First-principles data

r2SCAN+U, scaled to measurement gives MgTe2O5 [P42/nbc] (ion: Mn2+) a photoluminescence (PL) emission energy of divalent manganese from r2SCAN with a Hubbard U correction of 1.66 eV.

r2SCAN gives the (1 0 1) Cs$_3$W$_2$Si$_2$N$_8$ surface [Pmm2] (remark: perhaps lowered by a distortion) a γ$_{surf}$ of 0.98 J/m^2.

RPBE gives the (10-10) Ir$_{36}$Zn$_{36}$B surface [P3m1] (slab: large) an energy of chlorine adsorption with the revised Perdew–Burke–Ernzerhof (RPBE) functional of -0.72 eV, an adsorption energy of OH calculated with the RPBE functional of 0.31 eV and a RPBE adsorption energy of Cl relative to that of OH of -1.04 eV.

HSE06 gives rock-salt SrO an electron Fermi-surface complexity factor calculated with the HSE06 hybrid functional of 3.5, a smallest principal electron effective mass (HSE06) of 0.52 m_0, a HSE06 electron effective mass along the heaviest direction of 0.52 m_0, an assured Fermi surface complexity factor for electrons from HSE06 of 3.5, an assured conduction-band density of states effective mass at the HSE06 level of 1.19 m_0 and a minimum direct CB1–CB2 splitting near the CBM (HSE06, up to 5 eV) of 4.46 eV.

G0W0 from r2SCAN, with the vacuum from r2SCAN gives the (0001) Ca$_4$Ta$_2$O$_9$ surface [P-3c1] a G₀W₀ ionization energy (IE) of the lowest-energy facet of 5.24 eV and an EA (G0W0, most stable surface) of -1.81 eV.

r2SCAN+U gives the (10-17) surface of Mg3Mo7O24 [R3] (on: anion) an energy of adsorption E$_{ad}$ of H bound to an anion of -1.63 eV.

r2SCAN predicts that Hg$_2$Al$_2$S$_5$ [C2] has a crystal density of 4.84 g/cm^3, an energy relative to the most stable decomposition products of 16 meV/atom and an E$_{coh}$ of 3.35 eV atom⁻¹.

Measurements on IrPb (P63/mmc) find a volume of 19.21 Å³/atom (diffraction). PBEsol predicts that IrPb [P6$_3$/mmc] has a volume per atom of 20.7 A^3/atom.